First-principles data

When HgSiO3 (space group R-3) is calculated with r2SCAN0, the net magnetization is 0.00 μB per atom.

When cubic AgLiSb (space group F4̄3m) is calculated with DFT (r2SCAN), the ρ_ph(300 K) along the best-conducting direction (r2SCAN) is 12.88 μΩ-cm, the maximum-to-minimum directional resistivity ratio from the r²SCAN functional is 1.00, the Ziman resistivity ρ_e-ph at T = 77 K (r²SCAN) is 2.42 μΩ-cm, the r2SCAN phonon-limited TCR at room temperature is 0.354 % per K, the Drude momentum relaxation time at room temperature calculated with r²SCAN is 10.1 fs and the r2SCAN plasma frequency is 6.15 eV.

When rhombohedral Zr₂Sc₂YN₅ (space group R3m) is calculated with linear response in r2SCAN, the λ_e-ph is 0.43.

When monoclinic Nb₃CuO₈ (space group P2₁/c) is calculated with DFT (r2SCAN), the B_0 is 141 GPa.

We ran DFT (r2SCAN) on cubic CoFe₂Mn (space group F4̄3m) and found that its V/N is 12.0 Å³ per atom.

When rhombohedral AlMn₃V₄ (space group R3m) (spin-unpolarized) is calculated with DFT (r2SCAN), the shear modulus is 94.1 GPa and the Young modulus is 248 GPa.

We ran r2SCAN+rVV10 on Pb7Bi4Se13 (space group C2/m) and found that its V/N is 29.1 Å³ per atom. In the lab, it shows a volume of 28.43 Å³/atom (100 K, diffraction).

We ran DFT (r2SCAN) on PtZn4 (space group P213) and found that its net magnetization is 0.00 μB per atom.

When monoclinic OsFeCa₂O₆ (space group P2₁/c) (gap: own, wavelength: 589, thickness: 50) is calculated with r2SCAN+U, the calculated optical absorption edge minus bandgap is 0.06 eV, the calculated Kane energy at the minimum direct band gap is 0.17 eV, the optical constant n at 589 nm is 2.32 and the optical birefringence at 589 nm is 0.232.

When monoclinic ordered Mn₂Ga₀.₅Al₂.₅ (space group C2/m) is calculated with DFT (r2SCAN), the V/N is 15.1 Å³ per atom.

When orthorhombic Nb₈NiPTe₈ (space group P2₁2₁2) is calculated with r2SCAN+rVV10, the density ρ is 6.60 g cm⁻³, the E_compound − E_competing phases is -17 meV per atom, the cohesion energy is 5.23 eV/atom and the electronic DOS g(E_F) is 0.51 per eV per atom.

When monoclinic V₆C₅ (space group C2/m) is calculated with DFT (r2SCAN), the shear modulus is 185 GPa and the Young modulus is 444 GPa.